[PBE] cubic sodium iodide (Fm-3m), pressurized to 1 GPa: effective mass of electrons = 0.27 m_e
[PET-OMAD-S (machine-learned potential)] C15 Mo2Zr (Fd-3m), pressurized to 10 GPa: atomic volume = 16.9 Å³ per atom [expt.: Mo2Zr (Fd-3m) at ambient pressure: volume = 18.15 Å³/atom (diffraction)]
[PBEsol] TaWMo2 (F-43m): bulk modulus = 274 GPa
[PET-OMat-S+D3(BJ) (machine-learned potential)] tetragonal In2ScYN4 (P4mm): Voigt–Reuss–Hill shear modulus = 106.9 GPa, Hill-averaged Young's modulus = 264.5 GPa, C11 = 308.1 GPa, C12 = 64.47 GPa, C13 = 117.5 GPa, C33 = 294.6 GPa